Computed values

1. C2H8AuBrN4S2 (C2/c): r2SCAN+rVV10 mean atomic volume 12.3 Å³ per atom [measured: volume 12.94 Å³/atom (diffraction)]
2. AgAuZn4 (C2/m): r2SCAN meta-GGA mean atomic volume 15.1 Å³ per atom
3. C7H7N3 (Pca21): r2SCAN+rVV10 mean atomic volume 9.3 Å³ per atom
4. CuReCl6 (C2/m): r2SCAN+rVV10 mean atomic volume 23.9 Å³ per atom
5. CoRhPt6 (P4/mmm): r2SCAN meta-GGA mean atomic volume 14.7 Å³ per atom
6. La3RhSi3 (C2/m): r2SCAN meta-GGA mean atomic volume 23.7 Å³ per atom
7. Cu6Ga6Sn (Immm): r2SCAN meta-GGA mean atomic volume 14.6 Å³ per atom
8. CaGa4Se7 (Pmn2_1): r2SCAN+rVV10 mean atomic volume 26.5 Å³ per atom
9. KCaRhH6 (F-43m): r2SCAN meta-GGA mean atomic volume 11.8 Å³ per atom
10. C32H34Cl4O6W2 (P-1): r2SCAN+rVV10 mean atomic volume 10.8 Å³ per atom
11. Pd13Si2 (P-1): r2SCAN meta-GGA mean atomic volume 14.7 Å³ per atom
12. NbFe9Al2 (P4/mmm): r2SCAN meta-GGA mean atomic volume 12.4 Å³ per atom
13. moskvinite-(Y) (KNa2YSi6O15): r2SCAN meta-GGA mean atomic volume 13.6 Å³ per atom [measured: volume 13.60 Å³/atom (diffraction)]
14. SrNi2Pt (R-3m): r2SCAN meta-GGA mean atomic volume 19.4 Å³ per atom
15. NiPd2Au (R-3m): r2SCAN meta-GGA mean atomic volume 14.8 Å³ per atom
16. potassium thioarsenate (Pnma): r2SCAN+rVV10 mean atomic volume 27.5 Å³ per atom
17. CrPd5Sb (P4/mmm): r2SCAN meta-GGA mean atomic volume 16.6 Å³ per atom
18. Zr3CoNiRhAl3 (P-6): r2SCAN meta-GGA mean atomic volume 16.2 Å³ per atom
19. C7H9N (C2/c): r2SCAN+rVV10 mean atomic volume 8.6 Å³ per atom [measured: volume 9.41 Å³/atom (150 K, diffraction)]
20. KNiPdBr6 (C2): r2SCAN+U+rVV10 mean atomic volume 29.9 Å³ per atom
21. MgPd15Bi4 (P4/mmm): r2SCAN meta-GGA mean atomic volume 16.8 Å³ per atom
22. CaAu5Ga (I-4m2): r2SCAN meta-GGA mean atomic volume 19.1 Å³ per atom
23. Ta3Br7 (Cmce): r2SCAN+rVV10 mean atomic volume 27.1 Å³ per atom [measured: volume 26.80 Å³/atom (diffraction)]
24. V3Ru4Cu (R-3m): r2SCAN meta-GGA mean atomic volume 13.1 Å³ per atom